Computed values

The (010) surface of In4AlAs3Sb2 (space group Cm) (8.7 Å film) was studied in r2SCAN, where its ionization energy equals 5.08 eV.
triclinic Si₄As₃NO₂ (space group P1) was studied in LDA, where its calculated bandgap equals 1.14 eV.
A thin film exposing the (001) face of BiF₂Cl (thickness: approx. 14 Å, indexing: ordered cell, substitution: H for outermost F) was studied in HSE06, where its calculated bandgap equals 2.76 eV.
monoclinic Nb₂Ta₂Ti₂C₃ (space group C2/m) was studied in PET-MAD-S 1.6 (machine-learned potential) (remark: doubtful: it relaxed to a cell whose proportions differ from the given one's by over 8%), where its VRH shear modulus G equals 91.74 GPa, its isotropic Young's modulus in the Voigt–Reuss–Hill (VRH) scheme equals 238.7 GPa, its Poisson's ratio (Voigt–Reuss–Hill average) equals 0.301, its speed of sound (longitudinal, polycrystalline) equals 5.928 km s⁻¹, its speed of sound (shear waves, polycrystal) equals 3.164 km s⁻¹ and its θD from the mean sound velocity equals 440.0 K.
A thin film exposing the (101̄0) face of GaMn₃ (approximately 9 Å thick, with Al on the outermost Ga sites) was studied in PBEsol (remark: doubtful), where its electron work function equals 4.61 eV.
The (100) face of orthorhombic Sn₂Au₃ (space group Fdd2) (8.6 Å thick) was studied in PET-OMat-S (machine-learned potential), where its γ_surf equals 0.44 J/m².
Within r2SCAN, monoclinic Sn₄GeC₃ (space group Cm) is found to have a heat of formation of 0.74 eV/atom.
Within AM05, Pb substituting for In in In2Si2O7 (space group Fd-3m) (1 in 8) (remark: doubtful) is found to have a total spin moment ms of the cell of 0.102 μ_B and a largest atomic spin magnetic moment of 0.031 μ_B.
The (100) face of marcasite FeS₂ (4.4 Å thick) was studied in r2SCAN, where its electron work function equals 4.75 eV.
The (001) face of orthorhombic CdTe (space group Pnma) (11.5 Å thick) was studied in LDA, where its electron affinity χ equals 4.34 eV. When CdTe (F-43m) is measured, the electron affinity is 4.28 eV.
Within HSE06, the (100) face of orthorhombic ordered GaAs₀.₅Sb₀.₅ (space group Pmn2₁) (10.4 Å thick) is found to have a γ_surf of 0.55 J/m².
Within r2SCAN+D3(BJ), orthorhombic Li₂SiO₃ (space group Cmc2₁) is found to have a calculated bandgap of 6.12 eV.